First-principles data

Ta3Mn2Rh (P4/mmm) by r²SCAN -> atomic volume 14.7 A^3/atom
LuRuAsO (P4/nmm) by r²SCAN -> atomic volume 15.7 A^3/atom
NaYMgCl6 (P-31c) by r²SCAN+rVV10 -> atomic volume 25.0 A^3/atom
Ba3CaB24 (P4/mmm) by r²SCAN -> atomic volume 10.9 A^3/atom
Pd6BiSe2 (I4mm) by r²SCAN -> atomic volume 18.5 A^3/atom
Ag2CoSn3Se8 (R-3m) by r²SCAN -> atomic volume 24.4 A^3/atom
Na3Sr3Bi2Sb (P-62m) by r²SCAN+rVV10 -> atomic volume 32.5 A^3/atom
Mn4InSnC2 (P-6m2) by r²SCAN -> atomic volume 13.2 A^3/atom
K3Sm2TbTe6 (C2/m) by r²SCAN+rVV10 -> atomic volume 35.7 A^3/atom
Na2PbNpCl8 (P2/m) by r²SCAN+U -> atomic volume 29.6 A^3/atom
C5H3BrOS (P2_1/c) by r²SCAN+rVV10 -> atomic volume 13.2 A^3/atom [measured: volume 13.64 Å³/atom (100 K, diffraction)]
Ba2YCoO5 (P21) by r²SCAN+U -> atomic volume 16.4 A^3/atom